CsGaSe3 (P21/c): theory against experiment

Volume: calculated: PET-OMAD-S (machine-learned potential) 31.32 Å³/atom; PBEsol 31.55 Å³/atom; r²SCAN 33.64 Å³/atom; PBE 35.83 Å³/atom; SevenNet-0 (machine-learned potential) 35.41 Å³/atom; r2SCAN+rVV10 31.7 Å³/atom | expt.: 32.34 Å³/atom (diffraction)
Band gap: calculated: r2SCAN+rVV10 2.06 eV; PBEsol 1.61 eV; mBJ 2.61 eV; vdW-DF-cx 1.73 eV; PBE 1.68 eV; HSE06 2.73 eV; LDA 1.51 eV; PBE0@PBE 3.39 eV; HSE06@PBE 2.63 eV; r²SCAN 2.11 eV | expt.: 2.17 eV (optical gap, at an unstated temperature, by diffuse reflectance, on a powder)